Calculated properties

Crystal  Symmetry  Case  Method  Remark  Result  experiment
2H epsilon-gallium monoselenide  -  uniaxial [11-20] strain of +1.2%  PBE+D3(BJ)  -  average volume per atom 24.6 Å³ per atom  unstrained GaSe (P-6m2): volume 24.14 Å³/atom (diffraction)
C2HfN3Ti4  R3m, rhombohedral  (0001) plane strained biaxially by +0.5%  GFN1-xTB (tight binding)  -  average volume per atom 9.8 Å³ per atom  -
Al2As4InSc  P3m1, trigonal  (0001) plane strained biaxially by -1.5%  PET-OMAD-S (machine-learned potential)  -  E(ε) − E(0) 3.759 meV/atom; mean biaxial stress (tension positive) -1.622 GPa  -
Ge2Sn  P-3m1, trigonal  -  DFT (PBE)  doubtful  density of electronic states g(E) within roughly 0.2 eV on either side of the Fermi level 0.067 states/eV per atom  -
rock-salt titanium(III) nitride  -  (110) plane strained biaxially by -1%  LAK  -  density of electronic states g(E) within roughly 0.2 eV on either side of the Fermi level 0.385 states/eV per atom; average band velocity magnitude at EF 7.672 10⁵ m/s  -
Rh2O3(III)-type diindium trioxide  -  (001) plane strained biaxially by +3%  DFT (PBE)  -  unit cell dimension a 5.756 angstrom; lattice constant b 5.952 angstrom; lattice parameter c 15.72 angstrom; density 6.849 g cm⁻³; mean nearest-neighbor separation 2.164 angstrom; minimum first-shell coordination distance d_min of O 2.160 angstrom  unstrained In2O3 (cubic, Ia-3): density 7.12 g/cm³
ordered W0.5Mo0.5S2  -  2D slab, +1% in-plane biaxial strain  MACE-MPA-0+D3(BJ) (machine-learned potential)  -  lowest optical-branch frequency at the BZ center (negative for an imaginary mode) 128.1 cm⁻¹  -
AlAsBN  P3m1, trigonal  -  DFT (PBEsol)  without LO-TO splitting  ω_max(Γ) 859 cm⁻¹  -
hafnium(IV) selenide  Pa-3, cubic  -  r2SCAN meta-GGA  -  calculated direct gap Eg,dir 0.426 eV  HfSe2 (1T, P-3m1): smallest direct gap 2.02 eV (reflectivity)
Ir2NbO8Ru  Cmm2, orthorhombic  (001) plane strained biaxially by -1%  DFT (PBEsol)  -  average volume per atom 10.8 Å³ per atom  -
Mo2S6W  -  2D slab, +1.6% in-plane biaxial strain  GFN1-xTB (tight binding)  -  E(ε) − E(0) 5.595 meV/atom; mean in-plane 2D stress (positive = tensile) 1.776 N/m  -
KLaH2  P-3m1  -  DFT (PBE)  doubtful  density of electronic states g(E) within roughly 0.2 eV on either side of the Fermi level 0.323 states/eV per atom  -
BGaN3Sc  Cm, monoclinic  -  DFT (PBEsol)  -  average volume per atom 10.1 Å³ per atom  -
GaInO3  R-3, rhombohedral  at 8 GPa  DFT (PBEsol)  -  calculated band gap 1.97 eV  GaInO3 (β-Ga2O3 type, C2/m) at ambient pressure: band gap 3.3 eV (approximate)
Co5Ru  Amm2, orthorhombic  (100) plane strained biaxially by +3%  DFT (PBEsol)  -  net magnetic moment μ 1.16 μB/atom  -
NiTi3  R-3m, rhombohedral  -  DFT (PBEsol)  -  density 5.629 g cm⁻³; mean nearest-neighbor separation 2.630 angstrom; unit cell dimension a 2.837 angstrom; lattice parameter c 25.68 angstrom; Ti-site bond distance averaged over the first neighbor shell 2.744 angstrom  -